compound, space group, case, method, remark, result, experiment
beta-MoSi₂, -, -, DFT-PBE, doubtful: the gap is so narrow that the bands may be crossed or inverted, calculated direct band gap 0.504 eV, -
Ti₂ZrHfO₈, C222, "neutral O vacancy (next to 2 Ti and 1 Zr), periodic cell with 36 atoms", WC, "doubtful: the moment doesn't fit the electron count, so bands are partly filled on this k-mesh", calculated max. energy gap near EF 2.788 eV; calculated energy gap between occupied and unoccupied states 0.000 eV, -
tetragonal YC₂, I4/mmm, -, DFT-PBEsol, -, atomic volume 13.4 Å^3/atom, volume = 13.95 Å³/atom (diffraction)
Ta6GeSi, Pm-3, -, DFT (r2SCAN), -, atomic volume 16.9 Å^3/atom, -
BiY₂LaSe₄, P4/mmm, -, DFT (r2SCAN), -, atomic volume 26.7 Å^3/atom, -
B1 NbC, -, "(001) slab, 6.7 Å thick", DFT (LDA), -, density of states within about 0.2 eV of the Fermi energy 0.424 states/eV per atom, -
In₇As₂Sb₅, R3m, "Pb dopant on an In site (site 4 of 7), doped with 4.76% lead", DFT-PBE, doubtful, net magnetic moment of the simulation cell (spin only) 0.097 μ_B; maximum site-projected spin moment 0.010 μ_B, -
SnSSe, P3m1, -, PBE+D3(BJ), -, length of lattice vector a 3.751 angstrom; c lattice constant 23.77 angstrom, -
HgAg₂SiTe₄, I4̄2m, "(100) slab, 12.4 Å thick", DFT (LDA), -, E_surf 0.51 J/m², -
ZnCdSrAs₂, P3m1, -, PET-OMAD-S (machine-learned potential), without LO-TO splitting, maximum zone-center phonon frequency (no LO-TO splitting) 192 cm^-1, -
ordered Sn₀.₅Si₀.₅O₂, Cmmm, "F dopant on an O site (3-fold site), sublattice concentration 1/16", DFT-PBEsol, doubtful, substitution energy 1.50 eV, -
HfZrS4, P-3m1, "P substituting for S (site 2 of 4), 1 in 24", PBE+D3(BJ), doubtful, net magnetic moment of the simulation cell (spin only) 0.119 μ_B; maximum site-projected spin moment 0.020 μ_B, -